fluorite-type MgH2 by PET-OMAD-S (machine-learned potential) → formation energy -0.1 eV per atom; vs measured: MgH2 (P42/mnm): formation enthalpy = -76.1 kJ/mol (298 K)
β-CoGa, at 6 GPa by DFT-r2SCAN (remark: without LO-TO splitting) → highest zone-center phonon 260 cm⁻¹
ZnZrN2 in I-42d by PET-OMat-S (machine-learned potential) → mean lattice thermal conductivity at 300 K 17.30 W/(m K), lattice thermal conductivity across the c axis at 300 K 16.75 W/(m K), lattice thermal conductivity along the c axis at 300 K 18.39 W/(m K), mean lattice thermal conductivity at 300 K with a single isotope of each element 18.01 W/(m K)
NiCu2Sn in P4/mmm by DFT-PBEsol → volume 13 Å³ per atom; vs measured: NiCu2Sn (Fm-3m): volume = 13.26 Å³/atom (diffraction)
Ti3ReNi2 in P4/mmm, +3% strain applied along the [100] axis by DFT-PBEsol (remark: without LO-TO splitting) → highest zone-center phonon 311 cm⁻¹
In2GaAl2Sb5 in R3m by AM05 → calculated band gap 0.0 eV
ZrPtO4 in I41md by SevenNet-l3i5+D3(BJ) (machine-learned potential) → shear modulus (Hill average) 55.23 GPa, Young's modulus (Hill average) 152.7 GPa, elastic constant C11 404.1 GPa, elastic constant C12 27.45 GPa, elastic constant C13 192.8 GPa, elastic constant C33 345.4 GPa
Sn2SSeTe2 in P3m1, under biaxial strain of +1% in the (0001) plane by optB86b-vdW → calculated band gap 0.0 eV